Simulation summary

Compound	Symmetry	System	observed	Theory	Result
Ti2Zr4Ge3	#38	-	-	DFT (PBEsol)	heat of formation -0.63 eV atom⁻¹
GaZn3Pt4	#139	(100) facet, 6.0 Å thick layer	-	DFT (PBEsol)	E_vac − EF 4.78 eV
In4AuNi2	-	film, in (10-11) orientation,, approximately 7 Å thick, indexed in the ordered unit cell, with Ag on the outermost In sites	-	DFT (PBEsol)	E_vac − EF 4.30 eV
stishovite (SiO2)	#136	substitutional Pt impurity at the Si site (PtSi), 1 out of 16	undoped SiO2 (P42/mnm): optical gap = 8.75 eV (single crystal, 290 K, optical absorption threshold)	hybrid DFT (HSE06)	theoretical width of the largest electronic gap close to EF 5.076 eV; theoretical energy gap between occupied and unoccupied states 5.076 eV